ordered Zr0.5Ti0.5NbN2 (R3m, #160), (0001) plane strained biaxially by +1% by PET-OMat-S (machine-learned potential) => cell volume per atom 11.1 A^3/atom
B2 LaHg, (001) plane strained biaxially by +3% by PBEsol+SOC => cell volume per atom 28.3 A^3/atom [observed: unstrained LaHg (Pm-3m): volume 28.85 Å³/atom (diffraction)]
PdAuSn4Sb4 (C222, #21) by PBEsol => cell volume per atom 24.7 A^3/atom
ordered In0.5Ga0.25Al0.25N (Fmm2, #42) by vdW-DF => cell volume per atom 14.1 A^3/atom
zinc blende gallium antimonide by r²SCAN => cell volume per atom 28.9 A^3/atom
ordered W0.375Mo0.625N (P-3m1, #164), at a pressure of 12 GPa by CHGNet 0.3.0 (machine-learned potential) => cell volume per atom 10.0 A^3/atom
RbOs2S6 (Fd-3m, #227) by r2SCAN+rVV10 => cell volume per atom 23.8 A^3/atom
BaCa2PbO (P4/mmm), -0.5% biaxial strain in the (100) plane by SevenNet-0 (machine-learned potential) => cell volume per atom 27.6 A^3/atom
Li2MnO2 (P-3m1), +1% uniaxial strain along [0001] by PBEsol => cell volume per atom 9.1 A^3/atom [observed: unstrained Li2MnO2 (P-3m1): volume 9.38 Å³/atom (diffraction)]
Mg14AgSb (P-6m2, #187), -1% strain applied along the [0001] axis by PBEsol => cell volume per atom 21.6 A^3/atom
B6N3AsP2 (Cm) by MACE-MPA-0 (machine-learned potential) => cell volume per atom 9.2 A^3/atom
LaIr3Si2 (P6/mmm) by r²SCAN => cell volume per atom 16.8 A^3/atom